{"compound": "rhombohedral Ti2CSi", "space_group": "#166", "method": "PBE", "average DOS within approximately ±0.2 eV of the Fermi level [states/eV per atom]": 0.462, "mean carrier speed at the Fermi energy [10⁵ m/s]": 4.086}
{"compound": "rhombohedral Pb2SnHg2S5", "space_group": "#160", "method": "LDA", "calculated Eg (direct) [eV]": 0.500}
{"compound": "CsCl-type RbI", "space_group": "Pm-3m", "system": "-2% biaxial strain in the (001) plane", "experiment": "unstrained RbI (Fm-3m): optical gap 5.7 eV (lowest absorption peak)", "method": "HSE06@PBE", "calculated electronic band gap [eV]": 4.52}
{"compound": "trigonal SnBi2Sb2Te7", "space_group": "#156", "system": "+2.4% biaxial strain in the (0001) plane", "method": "rev-vdW-DF2", "E_strain [meV atom⁻¹]": 7.223, "mean in-plane stress σ∥ (positive = tensile) [GPa]": 1.414}
{"compound": "orthorhombic Ga3Al3N4As2", "space_group": "#25", "method": "PET-OMat-S (machine-learned potential)", "lowest q = 0 optical phonon frequency ν_opt (minus sign if imaginary) [cm-1]": 67.63}
{"compound": "trigonal TiPd2Te4Se2", "space_group": "#156", "method": "MACE-MPA-0 (machine-learned potential)", "remark": "doubtful: it includes the strain energy of another functional's geometry", "ΔEf [eV per atom]": -0.41}
{"compound": "SiC", "space_group": "P-6m2", "system": "-2% uniaxial strain along [1-100]", "experiment": "unstrained SiC (6H, P63mc): electron mass 0.61 m_e", "method": "PBEsol", "electron effective mass [m₀]": 0.40}
{"compound": "Li8VO6", "space_group": "R-3", "system": "+2% biaxial strain in the (0001) plane", "method": "SCAN", "net magnetic moment μ [μ_B/atom]": 0.07}
{"compound": "tetragonal TiAgIr2", "space_group": "#123", "method": "PET-OMat-S (machine-learned potential)", "K0 [GPa]": 216}
{"compound": "monoclinic CoNi2Cu", "space_group": "#10", "system": "-2.4% biaxial strain in the (010) plane", "method": "PBEsol", "net magnetic moment μ [μ_B/atom]": 0.69}
{"compound": "Co3O4", "space_group": "Fd-3m", "method": "PBE", "calculated electronic band gap [eV]": 0.34}
{"compound": "tetragonal Ti2CN", "space_group": "#123", "system": "+1.5% biaxial strain in the (100) plane, other dimensions held", "method": "PET-OMat-S (machine-learned potential)", "E_strain [meV atom⁻¹]": 8.148, "mean in-plane stress σ∥ (positive = tensile) [GPa]": 8.627}